{"formula": "KNaHgTe2", "sg": "I-4m2", "case": "neutral Hg-on-Te antisite, 25-atom cell", "xc": "DSH", "computed width of the largest electronic gap close to E_F [eV]": 1.376, "computed energy separation between the highest filled and lowest empty states [eV]": 1.376}
{"formula": "LiMgN", "sg": "F-43m", "measured": "LiMgN (alloy, Fm-3m): band gap 3.2 eV (photoacoustic spectroscopy)", "xc": "HSE06", "computed width of the largest electronic gap close to E_F [eV]": 3.545, "computed energy separation between the highest filled and lowest empty states [eV]": 3.545}
{"formula": "NaLa2C3O9F", "sg": "P-6m2", "xc": "mBEEF", "computed width of the largest electronic gap close to E_F [eV]": 3.976, "computed energy separation between the highest filled and lowest empty states [eV]": 3.976}
{"formula": "AgAlTe2", "sg": "I-42d", "case": "P substituting for Al, 1 in 8", "measured": "undoped AgAlTe2 (I-42d): band gap 2.27 eV (300 K, room-temperature measurement quoted from Tell et al.)", "xc": "r2SCANh", "computed width of the largest electronic gap close to E_F [eV]": 1.408, "computed energy separation between the highest filled and lowest empty states [eV]": 1.408}
{"formula": "α-NiMoO4", "case": "Au-on-Mo substitution (Au_Mo) (site 2 of 2), 1 out of 4", "measured": "undoped NiMoO4 (monoclinic alpha-NiMoO4, C2/m): band gap 2.35 eV (powder, UV-Vis absorption)", "xc": "DSH", "computed width of the largest electronic gap close to E_F [eV]": 1.049, "computed energy separation between the highest filled and lowest empty states [eV]": 1.049, "total spin moment m_s of the cell [μB]": 7, "maximum spin magnetic moment on a single atom [μB]": 1.826}
{"formula": "scheelite-type CaMoO4", "case": "W-on-Ca substitution (W_Ca), 1 out of 4", "measured": "undoped CaMoO4 (I41/a): band gap 4.76 eV (single crystal, optical absorption edge)", "xc": "HSE06", "remark": "doubtful: the moment doesn't fit the electron count, so bands are partly filled on this k-mesh", "computed width of the largest electronic gap close to E_F [eV]": 1.783, "computed energy separation between the highest filled and lowest empty states [eV]": 0.000, "total spin moment m_s of the cell [μB]": 1, "maximum spin magnetic moment on a single atom [μB]": 0.823}
{"formula": "beta-NaFeO2-type MgSiN2", "measured": "band gap 5.6 eV (wurtzite-type superstructure, orthorhombic, powder, X-ray absorption and emission spectroscopy)", "xc": "TPSSh", "computed width of the largest electronic gap close to E_F [eV]": 5.017, "computed energy separation between the highest filled and lowest empty states [eV]": 5.017}
{"formula": "Cd4Hg2Se5Te", "sg": "Cm", "case": "neutral Cd vacancy (V_Cd) (site 4 of 4), 36-atom supercell", "xc": "r2SCAN", "computed width of the largest electronic gap close to E_F [eV]": 0.628, "computed energy separation between the highest filled and lowest empty states [eV]": 0.000}
{"formula": "SC16 GaAs", "measured": "GaAs (F-43m): band gap 1.42 eV (298 K, direct)", "xc": "r2SCAN50", "computed width of the largest electronic gap close to E_F [eV]": 1.875, "computed energy separation between the highest filled and lowest empty states [eV]": 1.875}
{"formula": "ScInGaN3", "sg": "Cm", "case": "neutral Ga interstitial, 36-atom cell", "xc": "r2SCAN+D3(BJ)-ATM", "computed width of the largest electronic gap close to E_F [eV]": 0.680, "computed energy separation between the highest filled and lowest empty states [eV]": 0.000}
{"formula": "CdHg2SeTe2", "sg": "Imm2", "case": "neutral Te vacancy (V_Te) (next to 2 Cd and 2 Hg), 30-atom supercell", "xc": "HSE06", "computed width of the largest electronic gap close to E_F [eV]": 0.900, "computed energy separation between the highest filled and lowest empty states [eV]": 0.900}
{"formula": "ordered GaP0.8Sb0.2", "sg": "Cm", "case": "neutral Sb on the P site (Sb_P) (site 4 of 4), 30-atom supercell", "xc": "ωB97X", "computed width of the largest electronic gap close to E_F [eV]": 5.035, "computed energy separation between the highest filled and lowest empty states [eV]": 5.035}
{"formula": "SrPt4As6", "sg": "C2/c", "case": "Te-on-As substitution (Te_As) (site 1 of 3), 1 out of 24", "xc": "MS0", "computed width of the largest electronic gap close to E_F [eV]": 0.206, "computed energy separation between the highest filled and lowest empty states [eV]": 0.000}
{"formula": "K4AuCl3", "sg": "Pm-3m", "xc": "HISS", "computed width of the largest electronic gap close to E_F [eV]": 4.548, "computed energy separation between the highest filled and lowest empty states [eV]": 4.548}
{"formula": "MgMn2Cl6", "sg": "C2/m", "case": "neutral Cu interstitial defect (Cu_i), 36-atom supercell", "xc": "DD-r2SCANH", "remark": "not the ground state", "computed width of the largest electronic gap close to E_F [eV]": 4.045, "computed energy separation between the highest filled and lowest empty states [eV]": 1.519, "total spin moment m_s of the cell [μB]": 39, "maximum spin magnetic moment on a single atom [μB]": 4.648}
{"formula": "MgZn2O3", "sg": "Pmn2_1", "case": "neutral Zn on the Mg site (Zn_Mg), 48-atom supercell", "measured": "MgZn2O3 (alloy, P63mc): band gap 3.99 eV (film, optical transmission)", "xc": "M08-SO", "computed width of the largest electronic gap close to E_F [eV]": 5.325, "computed energy separation between the highest filled and lowest empty states [eV]": 5.325}
{"formula": "Li3NbO4", "sg": "I-43m", "xc": "HSE12", "computed width of the largest electronic gap close to E_F [eV]": 6.127, "computed energy separation between the highest filled and lowest empty states [eV]": 6.127}
{"formula": "Cd3SeTe2", "sg": "Cm", "case": "Bi-on-Te substitution (Bi_Te) (site 3 of 4), 1 out of 12", "xc": "r2SCAN", "computed width of the largest electronic gap close to E_F [eV]": 0.569, "computed energy separation between the highest filled and lowest empty states [eV]": 0.000}
{"formula": "Cd12SnSi11P18As6", "sg": "P1", "xc": "PBEsol", "computed width of the largest electronic gap close to E_F [eV]": 1.181, "computed energy separation between the highest filled and lowest empty states [eV]": 1.181}
{"formula": "K2NaIrCl6", "sg": "I4/m", "case": "neutral Na on the K site (Na_K), 30-atom supercell", "xc": "HSE06", "computed width of the largest electronic gap close to E_F [eV]": 3.246, "computed energy separation between the highest filled and lowest empty states [eV]": 3.246}
{"formula": "RuAl3", "sg": "P4_2/mnm", "xc": "HSE06", "computed width of the largest electronic gap close to E_F [eV]": 0.518, "computed energy separation between the highest filled and lowest empty states [eV]": 0.518}
{"formula": "Ca2LaAgF8", "sg": "I4/mmm", "case": "neutral Ag-on-Ca antisite, 24-atom cell", "xc": "LDA", "computed width of the largest electronic gap close to E_F [eV]": 3.195, "computed energy separation between the highest filled and lowest empty states [eV]": 0.000}
{"formula": "Cs2N3Br", "sg": "P4/mbm", "case": "neutral Br vacancy (V_Br), 24-atom supercell", "xc": "r2SCAN", "computed width of the largest electronic gap close to E_F [eV]": 3.160, "computed energy separation between the highest filled and lowest empty states [eV]": 0.401}
{"formula": "CsLaCdTe3", "sg": "Cmcm", "case": "Se-on-Te substitution (Se_Te) (4-fold site), 1 out of 18", "xc": "PBEsol", "computed width of the largest electronic gap close to E_F [eV]": 1.630, "computed energy separation between the highest filled and lowest empty states [eV]": 1.630}
{"formula": "ordered Mg0.25Zn0.75S", "sg": "I-42m", "measured": "Mg0.25Zn0.75S (alloy, P63mc): band gap 3.95 eV (film, 300 K, optical transmission)", "xc": "r2SCAN-L", "computed width of the largest electronic gap close to E_F [eV]": 2.728, "computed energy separation between the highest filled and lowest empty states [eV]": 2.728}
{"formula": "Li3LaAt6", "sg": "C2", "case": "neutral La on the Li site (La_Li) (site 2 of 3), 30-atom supercell", "xc": "HSE06", "computed width of the largest electronic gap close to E_F [eV]": 2.209, "computed energy separation between the highest filled and lowest empty states [eV]": 0.302, "total spin moment m_s of the cell [μB]": 2, "maximum spin magnetic moment on a single atom [μB]": 0.559}
{"formula": "ScIn2GaN4", "sg": "C2/m", "xc": "HSE06", "computed width of the largest electronic gap close to E_F [eV]": 1.972, "computed energy separation between the highest filled and lowest empty states [eV]": 1.972}
{"formula": "Cu3NbS2Te2", "sg": "Cmm2", "case": "O-on-S substitution (O_S), 1 out of 8", "xc": "r2SCANh", "computed width of the largest electronic gap close to E_F [eV]": 1.738, "computed energy separation between the highest filled and lowest empty states [eV]": 1.738}
{"formula": "GaAl3N4", "sg": "P21", "measured": "Al0.75Ga0.25N (alloy, wurtzite, P63mc): band gap 5.25 eV (film, 300 K, deep-UV photoluminescence)", "xc": "HSE06", "computed width of the largest electronic gap close to E_F [eV]": 4.966, "computed energy separation between the highest filled and lowest empty states [eV]": 4.966}
{"formula": "zinc blende InP", "case": "Au-on-In substitution (Au_In), 1 out of 16", "measured": "undoped InP (zinc blende, F-43m): band gap 1.34 eV (300 K)", "xc": "TASK", "computed width of the largest electronic gap close to E_F [eV]": 1.346, "computed energy separation between the highest filled and lowest empty states [eV]": 0.000}
{"formula": "Cu2AlBSe4", "sg": "I-4", "case": "Ge-on-B substitution (Ge_B), 1 out of 4", "xc": "PBEsol", "computed width of the largest electronic gap close to E_F [eV]": 0.451, "computed energy separation between the highest filled and lowest empty states [eV]": 0.000}
{"formula": "Al2SSe2", "sg": "I41md", "case": "Te substituting for S, 1 in 6", "xc": "r2SCAN", "computed width of the largest electronic gap close to E_F [eV]": 2.906, "computed energy separation between the highest filled and lowest empty states [eV]": 2.906}